{"compound": "GeSb4Se7", "space_group": "P-3m1", "method": "optPBE-vdW", "Hill-averaged shear modulus G_H [GPa]": 20.38, "modulus of elasticity (Hill average) [GPa]": 50.22, "c11 [GPa]": 82.97, "c12 [GPa]": 21.91, "c13 [GPa]": 17.27}
{"compound": "ordered LaRuSi0.75Ge0.25", "space_group": "I4mm", "system": "P = 1 GPa", "method": "r2SCAN", "(V − V_0)/V_0 [%]": -1.555}
{"compound": "ordered Sc0.5In0.25Al0.25N", "space_group": "P2/m", "system": "+3.6% uniaxial strain parallel to [100]", "method": "PBEsol", "atomic volume [Å³/atom]": 11.1}
{"compound": "LaCeIr2Ga6", "space_group": "Amm2", "system": "biaxial ε_∥ = +1%, (001) plane", "method": "r2SCAN", "lattice parameter along the a axis [angstrom]": 6.131, "unit-cell parameter b [angstrom]": 6.134, "c [angstrom]": 10.43, "crystallographic density D_x [g/cc]": 9.162, "mean nearest-neighbour (NN) spacing [angstrom]": 2.597, "shortest La–X distance (X in the first shell) [angstrom]": 3.218}
{"compound": "ScTiAuGa", "space_group": "P4mm", "method": "PBEsol", "orientationally averaged ρλ figure of merit [10⁻¹⁶ Ω m²]": 11.43, "resistivity–mean free path product in the basal plane [10⁻¹⁶ Ω m²]": 9.772, "ρλ along the c-axis [10⁻¹⁶ Ω m²]": 17.31, "Poisson's ratio ν_H in the Hill approximation": 0.309, "longitudinal wave speed c_L in a polycrystal [km/s]": 4.590, "v_t (polycrystal) [km/s]": 2.412}
{"compound": "KRb3Cl4F4", "space_group": "Amm2", "system": "+3.6% shear strain between [001] and [100]", "method": "PBEsol", "lowest zone-center optical phonon frequency (negative if imaginary) [cm^-1]": 48.17}
{"compound": "Sn2S3Te", "space_group": "Pm", "method": "HSEsol", "calculated minimum direct band gap [eV]": 0.586}
{"compound": "AgCd2TlSe4", "space_group": "I-42m", "method": "optB88-vdW", "heat of formation [eV per atom]": -0.37}
{"compound": "Li2AgPS4", "space_group": "I-42m", "method": "optB88-vdW", "electron effective mass m* [m_e]": 0.30}
{"compound": "Cs2Sb2OTe3", "space_group": "P1", "method": "HSE06", "remark": "doubtful: it includes the strain energy of another functional's geometry", "heat of formation [eV per atom]": -0.78}
{"compound": "B-type Y2O3", "system": "+1.5% uniaxial strain parallel to [100]", "method": "PBEsol", "atomic volume [Å³/atom]": 13.6, "expt.": "unstrained Y2O3 (Ia-3): volume = 14.87 Å³/atom (diffraction)"}
{"compound": "Bi2STeBr2", "space_group": "P3m1", "system": "at the lattice parameters of Bi2STeCl2", "method": "r2SCAN+rVV10", "calculated energy band gap [eV]": 1.24}